Computed values

GFN1-xTB (tight binding) predicts that ordered Ge0.1Si0.9 in R3m has a V/N of 22.2 Å³ per atom. LDA gives HfZr2SnSe8 in I-4 an electron effective mass m* of 0.54 mₑ. PET-OMat-S (machine-learned potential) predicts that ordered Mg0.25Zn0.75O in P3m1 (biaxial ε∥ = -2.4%, (11-20) plane) has a softest optical mode frequency at q = 0 (negative if unstable) of 71.37 cm⁻¹. LDA gives SbAlNP in R3m a V/N of 18.1 Å³ per atom. GGA-PBE gives HgZnS2 in P3m1 (-0.8% biaxial strain in the (0001) plane) a theoretical Eg^dir of 0.280 eV. GGA-PBEsol predicts that ZrGeH3 in Cmcm (remark: doubtful: it includes the strain energy of another functional's geometry) has a heat of formation of -0.33 eV atom⁻¹. LDA gives α-tungsten a near-Fermi-level density of states (DOS, window half-width ≈ 0.2 eV) of 0.454 states/eV per atom, an average Fermi velocity of 8.520 10⁵ m/s, a modulus of rigidity (Hill average) of 157.5 GPa, a Young's modulus (Voigt–Reuss–Hill average) of 410.1 GPa, an elastic stiffness coefficient c11 of 580.5 GPa and an elastic stiffness coefficient c12 of 227.6 GPa. When it is measured, the shear modulus is 152 GPa (single crystal, same in all crystal directions), the Young's modulus is 411 GPa (bcc), the C11 is 517 GPa (bcc, single crystal) and the C12 is 198 GPa (bcc). PET-OMat-S (machine-learned potential) predicts that Co2PtNi2 in R-3m has an elastic stiffness coefficient c44 of 83.69 GPa. GGA-PBE gives Cd2HgSe3 in P3m1 (remark: doubtful) an elastic stiffness coefficient c44 of 11.55 GPa, a Hill-averaged Poisson ratio of 0.366, a polycrystalline longitudinal sound velocity of 3.185 km s⁻¹, an isotropic aggregate VS of 1.462 km s⁻¹ and a Debye temperature (elastic) of 157.9 K. optB88-vdW gives IrCoSi4 in R-3m (external pressure of 1.5 GPa) a V/N of 14.2 Å³ per atom. GGA-PBEsol gives GaN in P-6m2 a D_calc of 6.980 g/cm³, a mean distance to the closest neighbouring atom of 2.156 Å, an a-axis lattice constant of 2.942 Å, a c of 2.657 Å and a smallest separation between any gallium atom and another atom of 2.156 Å. Experimentally, GaN (P63mc) has a density of 6.1 g/cm³ (298 K). GGA-PBE gives Sr5Si3 in I4/mcm (biaxial ε∥ = +0.5%, (001) plane) a V/N of 32.6 Å³ per atom. In experiments on unstrained Sr5Si3 (I4/mcm), the volume is 32.17 Å³/atom (298 K, diffraction). RPBE gives In2Ga2P3As in R3m (biaxial ε∥ = -3%, (0001) plane) an E_strain of 18.94 meV per atom and an average in-plane stress (tensile positive) of -4.189 GPa. GGA-PBEsol predicts that ordered AlP0.25As0.75 in R3m (biaxial ε∥ = +3%, (0001) plane) has an E_strain of 18.76 meV per atom and an average in-plane stress (tensile positive) of 4.430 GPa. GGA-PBE predicts that SnPbSi6 in P-42m (fixed SnGeSi6 cell) has a mean distance to the closest neighbouring atom of 2.398 Å and a ⟨dNN⟩ (Pb site, 4-fold coordination) of 2.567 Å. GGA-PBE predicts that a nanosheet of GeBiGaSe4 has a mean distance to the closest neighbouring atom of 2.635 Å, a z_max − z_min of the atomic positions of 10.55 Å, an a-axis lattice constant of 3.909 Å, a lattice constant b of 6.990 Å and a ⟨dNN⟩ (Ga site, 3-fold coordination) of 2.551 Å.